Calculated properties

[GFN1-xTB (tight binding)] rock-salt AlAs (Fm-3m) (remark: without LO-TO splitting): highest zone-center phonon = 230 cm-1 [measured: AlAs (zinc blende, F-43m): highest zone-centre phonon = 363 cm⁻¹ (Raman)]
[SevenNet-0 (machine-learned potential)] AuNiCu4Ga4 (P4mm) (remark: without LO-TO splitting): highest zone-center phonon = 231 cm-1
[PET-OMat-S (machine-learned potential)] TaWN2 (Pmm2) (remark: without LO-TO splitting): highest zone-center phonon = 591 cm-1
[PBEsol] Ga2AlAs3 (Imm2), -1.6% biaxial strain in the (001) plane (remark: without LO-TO splitting): highest zone-center phonon = 366 cm-1